Calculated properties

1. Ir3NiSi8 (R-3m): DFT-PBEsol V/N 14.7 Å³ per atom
2. L12 Ni3Pt (Pm-3m): MACE-MPA-0 (machine-learned potential) V/N 12.2 Å³ per atom
3. SrFeO2 (P4/mmm): DFT (LDA) V/N 12.2 Å³ per atom [experimental value: volume 13.84 Å³/atom (diffraction)]
4. SRO (SrRuO3) (I4/mcm), +1% [110] uniaxial strain: PET-OMat-S (machine-learned potential) V/N 12.5 Å³ per atom [experimental value: unstrained SrRuO3 (Pnma): volume 12.08 Å³/atom (diffraction)]
5. Na6ZnSb2 (C2/m): PET-MAD-S 1.6 (machine-learned potential) V/N 27.6 Å³ per atom
6. SnZnS2 (P-6m2): rev-vdW-DF2 V/N 27.9 Å³ per atom
7. Mo2S3Te (P3m1): r2SCAN+rVV10 V/N 19.7 Å³ per atom
8. Zn4Sn2SiGeO12 (R3): rigid-ion Morse (force field) V/N 10.0 Å³ per atom